| compound | symmetry | case | method | remark | result | expt. |
|---|---|---|---|---|---|---|
| orthorhombic Sc2BiSe | Pmmn | - | DFT-r2SCAN | - | volume per atom 23.7 A^3/atom | - |
| MnGa2S2Se2 | P1 | - | DFT-HSE06 | - | Debye temperature from elastic constants 264.5 K | - |
| orthorhombic Y2NiPdGa | Imm2 | - | DFT-PBEsol | - | DOS within ~0.2 eV of E_F 0.684 states/eV per atom | - |
| orthorhombic Mg3CuO4 | Cmmm | - | DFT-HSE06 | doubtful: it includes the strain energy of another functional's geometry | E_form -2.23 eV per atom | - |
| tetragonal dicalcium lead tetraoxide | I4/mmm | - | SevenNet-l3i5 (machine-learned potential) | - | volume per atom 15.6 A^3/atom | Ca2PbO4 (Pbam): volume 13.73 Å³/atom (diffraction) |
| hexagonal zinc monoselenide | P63/mmc | - | HSE06+D3(BJ) | doubtful | calculated smallest valence-to-conduction band gap at the same k-point 1.875 eV | ZnSe (cubic, F-43m): band gap 2.8 eV |
| Ti3GaN2 | P63/mmc | - | MACE-MPA-0 (machine-learned potential) | - | elastic modulus C44 125.9 GPa; ν_H 0.232; longitudinal acoustic velocity (polycrystalline average) 7.777 km/s; shear sound speed (polycrystalline) 4.593 km/s; Debye temperature from elastic constants 662.7 K | - |
| trigonal Hf3Ta2WN6 | P3m1 | -3% uniaxial strain along [11-20] | DFT (LDA) | - | DOS within ~0.4 eV of E_F 0.297 states/eV per atom | - |
| IrAgCu2Al4 | P3m1 | +1.6% uniaxial strain along [0001] | DFT-HSE06 | - | calculated band gap E_g 0.00 eV | - |
| ErFeGa5 | P4/mmm | - | HSE03 | - | DOS within ~0.2 eV of E_F 0.369 states/eV per atom; spin polarization near the Fermi level -5.56 %; maximum spin magnetic moment on a single atom 3.009 μ_B | - |
| Ga5AlN2As4 | Cm | -3% uniaxial strain along [001] | PET-OMAD-S (machine-learned potential) | - | E_strain 7.877 meV per atom; uniaxial stress (tension positive) -4.652 GPa | - |
| RaCd2P2 | P-3m1 | - | DFT-PBEsol | - | volume per atom 25.8 A^3/atom | - |